| compound | symmetry | system | functional | remark | result | experiment |
|---|---|---|---|---|---|---|
| cubic lithium barium niobium oxide (Li₃BaNb₄O₁₂) | Im-3 | - | DFT-PBEsol | - | N(E) within ~0.4 eV of E_F 0.138 states/eV per atom | - |
| monoclinic W₃VS₇Se | Pm | neutral vanadium antisite on the W site (next to 4 S and 2 Se), supercell size: 24 atoms | rSCAN | - | N(E) within ~0.4 eV of E_F 0.396 states/eV per atom | - |
| Sc5Ti3N8 | R-3m | neutral N vacancy (next to 3 Sc and 3 Ti), 32-atom cell, from the pure elements | MACE-MPA-0 (machine-learned potential) | - | defect formation enthalpy ΔH_f 3.8 eV | - |
| millerite (NiS) | - | (11-20) surface plane, film thickness 18.8 Å | PET-OMat-S (machine-learned potential) | - | surface energy γ 0.5 J m⁻² | - |
| (100)-oriented tetragonal intermetallic SrRhZn surface | P4/nmm | film thickness 9.0 Å | DFT (r2SCAN) | doubtful | N(E) within ~0.2 eV of E_F 0.311 states/eV per atom | - |
| Y2ZnAl | Amm2 | Sn substituting for Zn, 1 in 6 | DFT-PBEsol | - | energy of substitution -1.0 eV | - |
| monoclinic indium gallium aluminum arsenide (InGaAl₄As₆) | Pm | neutral In antisite on the Al site (In(Al)) (site 2 of 4), supercell size: 24 atoms | DFT (r2SCAN) | - | mean radial shift ⟨Δr⟩ of the defect's first neighbours (negative if inward) 0.122 angstrom; max. displacement of host atoms 0.146 angstrom | - |
| (110)-oriented tetragonal intermetallic Mg₃Sc₄Hf surface | P4/mmm | film thickness 9.1 Å | DFT (r2SCAN) | - | N(E) within ~0.2 eV of E_F 1.170 states/eV per atom | - |
| monoclinic cesium palladium bromide (CsPdBr₃) | C2/m | (010) surface plane, film thickness 10.7 Å | DFT-PBEsol | - | electron affinity χ 4.6 eV | - |
| Mg2VI6 | C2/m | - | r2SCAN+D3(BJ) | - | E_f -1.3 eV/atom | - |
| rhombohedral indium telluride (InTe) | R-3m | - | vdW-DF2 | - | atomic volume 42 A^3/atom | InTe (Fm-3m): volume 29.22 Å³/atom (diffraction) |
| TaNb2Al | P4/mmm | (110) surface, 9.5 Å film | optPBE-vdW | - | electron work function 4.9 eV | - |
| Ba2AgZn3Sn4 | P-4m2 | neutral Sn vacancy (site 2 of 3), 30-atom cell | DFT (r2SCAN) | - | N(E) within ~0.4 eV of E_F 0.292 states/eV per atom | - |
| trigonal SnP₂O₆F₂ | P-3 | - | DFT (LDA) | without LO-TO splitting | highest-frequency Γ mode without LO–TO splitting 1079 1/cm | - |
| monoclinic hafnium titanium nitride (HfTiN) | C2/m | (001) surface plane, film thickness 19.4 Å | hybrid DFT (HSE06) | - | N(E) within ~0.2 eV of E_F 0.525 states/eV per atom | - |
| monoclinic intermetallic MgAg₈In₂ | C2/m | - | DFT-PBEsol | without LO-TO splitting | highest-frequency Γ mode without LO–TO splitting 231 1/cm | - |
| monoclinic beryllium zinc sulfide (BeZnS₂) | Cm | (010) surface plane, film thickness 5.4 Å | hybrid DFT (HSE06) | - | electron affinity χ 3.5 eV | - |
| HfWTi2O8 | - | (100) film, about 10 Å thick ({100} on the underlying tetragonal axes), with S for the outermost O | hybrid DFT (HSE06) | - | IP 6.2 eV | - |
| (11-20)-oriented rhombohedral RbHS surface | R3m | film thickness 15.5 Å | DFT-PBEsol | doubtful: this method may have relaxed the cell to another structure than the given one | IP 4.6 eV | - |
| GaAl5As4Sb2 | P3m1 | neutral As vacancy (site 3 of 4), 48-atom cell | DFT (r2SCAN) | doubtful: the moment doesn't fit the electron count, so bands are partly filled on this k-mesh | computed energy gap between occupied and unoccupied states 0.000 eV | - |
| LaSi2TaO8 | I-4 | neutral Ta-on-Si antisite (site 2 of 2), 24-atom cell, from the pure elements | PET-OMat-S (machine-learned potential) | - | defect formation enthalpy ΔH_f 0.9 eV | - |
| Zr2Se3Te | Cc | - | rev-vdW-DF2 | - | a-axis lattice constant 13.79 angstrom; cell length b 7.624 angstrom; c lattice constant 6.603 angstrom; density ρ 5.514 g/cc; mean nearest-neighbour (NN) spacing 2.715 angstrom; ∠(a, c) of the conventional cell 108.4 deg | - |
| Ga4AlAs3Sb2 | R3m | (11-20) surface, 6.2 Å film | DFT (r2SCAN) | - | electron affinity χ 4.7 eV | - |
| orthorhombic ordered Co₂HfSi₀.₅Ge₁.₅ | Amm2 | - | hybrid DFT (HSE06) | - | computed E_g 0.0 eV | - |
| trigonal iridium silicide (Ir₃Si₂) | P-3m1 | Mn incorporated on the Ir sublattice (Mn(Ir)) (11-fold site), 1/18 substitution | DFT (LDA) | - | N(E) within ~0.4 eV of E_F 0.267 states/eV per atom; spin polarization around the Fermi energy -23.89 %; M_tot per cell 2.616 Bohr magnetons; largest local magnetic moment (spin contribution) 2.531 Bohr magnetons | - |
| orthorhombic intermetallic NiCu₅Al₆ | Cmmm | - | DFT-PBEsol | - | N(E) within ~0.4 eV of E_F 0.238 states/eV per atom | - |
| cubic intermetallic MnPd₇ | Fm-3m | - | hybrid DFT (HSE06) | not the ground state | N(E) within ~0.4 eV of E_F 0.512 states/eV per atom; spin polarization around the Fermi energy -65.22 %; largest local magnetic moment (spin contribution) 4.511 Bohr magnetons | - |
| tetragonal strontium germanide (Sr₅Ge₃) | I4/mcm | In incorporated on the Ge sublattice (In(Ge)) (8-fold site), 1/12 substitution | hybrid DFT (HSE06) | - | N(E) within ~0.4 eV of E_F 0.477 states/eV per atom | - |
| monoclinic In₅NAs₂Sb₂ | Cm | - | MACE-MPA-0 (machine-learned potential) | doubtful: this method may have relaxed the cell to another structure than the given one | atomic volume 30 A^3/atom | - |
| orthorhombic hafnium palladium germanide (HfPdGe) | Cmc2₁ | - | DFT (r2SCAN) | - | atomic volume 17 A^3/atom | - |
| (010)-oriented orthorhombic intermetallic TiTaAl₄ surface | Cmcm | film thickness 12.2 Å | SCAN+rVV10 | doubtful: it includes the strain energy of another functional's geometry | surface energy γ 2.1 J m⁻² | - |
| (110)-oriented tetragonal intermetallic Mg₄MnPd₅ surface | P4/mmm | film thickness 4.3 Å | SevenNet-l3i5 (machine-learned potential) | not the ground state | surface energy γ 1.0 J m⁻² | - |